Computed values

1. rhombohedral AsP3 [R3]: PBEsol calculated band gap 0.6 eV
2. monoclinic At2Cl [C2], cell parameters taken from At2Br: r²SCAN+D3(BJ) (remark: without LO-TO splitting) highest zone-center phonon 248 cm⁻¹
3. trigonal Mg2O2PbS2Sr [P3m1]: HSE03 calculated band gap 3.4 eV
4. Gd2Ru3Pt [R-3m]: PBEsol magnetic moment 2.3 μB per atom
5. trigonal ClCsO6Ti [P312], +1.2% (0001) biaxial strain: HSE06+BSE binding energy of the lowest direct exciton 1.060 eV
6. triclinic As2CaMg3N6 [P1]: r2SCAN static dielectric constant 9
7. cubic F3Mg3N [Pm-3m]: r2SCAN formation energy -2.9 eV per atom
8. NiAlSb [F-43m]: SG4 (remark: without LO-TO splitting) highest zone-center phonon 250 cm⁻¹
9. tetragonal AgGaMgS4Zn [I-4]: r²SCAN+D4 electron effective mass 0.22 electron masses
10. Ta2W2Cu [I4/mmm]: r2SCAN phonon-limited resistivity at 300 K 36 μΩ cm
11. tetragonal CoPt5 [P4/mmm]: r2SCAN lowest optical phonon at the zone centre (negative if imaginary) 53.18 cm⁻¹
12. orthorhombic InMoO4 [Cmmm]: r²SCAN+rVV10 hole mass (harmonic mean over directions) 1.439 m_e, largest spin moment on one atom 0.907 μB
13. trigonal S5SeSn3 [P3m1], +0.75% (0001) biaxial strain: PET-MAD-S 1.6+D3(BJ) (machine-learned potential) energy relative to the unstrained cell 1.305 meV/atom, mean in-plane stress, positive in tension 1.173 GPa
14. rhombohedral Ir3VY2 [R-3m]: r2SCAN volume 18 Å³ per atom
15. tetragonal CdPbSe2 [P-4m2]: rVV10+SOC electron effective mass 0.88 electron masses
16. Ba3Lu4O9 [R3], +1.5% uniaxial strain along [1-100]: r²SCAN+SOC calculated band gap 3.8 eV; vs observed: unstrained Ba3Lu4O9 (R3): band gap 5.64 eV (powder, diffuse reflectance)